First-principles data

Q: What does MACE-MPA-0 (machine-learned potential) give for hexagonal Co₄PdRu₃ (No. 187) (remark: not the ground state)?
A: The formation energy is 0.19 eV/atom.

Q: What does PBE0-1/3 give for orthorhombic SrScAgTe₃ (No. 63)?
A: The calculated band gap is 2.05 eV.

Task: estimate the vdW-DF3-opt2 result for orthorhombic YCd₂ (No. 63).
Answer: density of states within about 0.2 eV of the Fermi level 0.577 states/eV per atom

Q: What does HSE06+D3 give for triclinic C₁₄H₁₄Cl₂N₂OZn (No. 2)?
A: The lattice constant a is 7.837 Å, the lattice constant b is 9.091 Å, the lattice constant c is 10.42 Å, the density is 1.635 g/cm³ and the mean distance to the nearest neighbour is 1.233 Å.
As measured, C14H14Cl2N2OZn (P-1) has a = 7.981, b = 16.462, c = 19.508 Å (single crystal, 293 K, single-crystal X-ray diffraction, on the paper's own axes).

Task: estimate the PET-OMat-S (machine-learned potential) result for hexagonal Sr₄PdCuZn₂ (No. 189).
Answer: transverse speed of sound in a polycrystal 2.006 km/s and elastic Debye temperature 205.1 K

Q: What does DFT-r2SCAN give for orthorhombic ScCoBC (No. 25)?
A: The lattice constant a is 3.342 Å, the lattice constant b is 4.567 Å, the lattice constant c is 17.38 Å, the density is 4.760 g/cm³ and the mean distance to the nearest neighbour is 1.846 Å.

Q: What does SCAN give for Fr2KScCl6 (Fm-3m)?
A: The formation energy is -2.40 eV/atom.

Q: What does DFT-PBEsol give for tetragonal Ba₄Bi₂S (No. 139) (P = 1.5 GPa) (remark: doubtful: two programs disagree under PBEsol)?
A: The electron effective mass is 0.34 m_e.